First-principles data

At the HSE06 level, ordered Mg0.5Zn0.5O (P4/mmm) (at p = 5 GPa) shows a calculated smallest direct gap of 4.799 eV. Measurements on Mg0.5Zn0.5O (alloy, P63mc) find a band gap of 4.5 eV (film).
At the PBEsol level, NaS2TlZn (C2/m) (in the unit cell of NaTlCdS2) shows a lowest optical phonon at the zone centre (negative if imaginary) of 32.90 cm⁻¹.
According to DD-PBE0+SOC, AsO4Rb3 (P6_3) has a calculated band gap of 6.7 eV.
At the r²SCAN level, AgCsPo (P4/nmm) (remark: without LO-TO splitting) shows a highest zone-center phonon frequency of 86 cm-1.
At the HSE06 level, K4O3Pd2S3 (Cm) shows a mean distance from O to its 2 nearest neighbours of 2.157 Å and a mean distance from S to its 2 nearest neighbours of 2.367 Å.
According to PBEsol, Cd2Hg2S3Se (Amm2) has a shear modulus (Hill average) of 15.85 GPa, a Young's modulus (Hill average) of 43.58 GPa, a Poisson's ratio (Hill average) of 0.375, a longitudinal speed of sound in a polycrystal of 3.510 km/s, a transverse speed of sound in a polycrystal of 1.570 km/s and an elastic Debye temperature of 178.3 K.
At the r2SCAN+D3(BJ) level, Bi2Ca2O7 (C2/m) shows a formation energy of -1.8 eV/atom.
At the r²SCAN level, LaZnHfAs3 (P21/m) shows a formation energy of -1.1 eV/atom.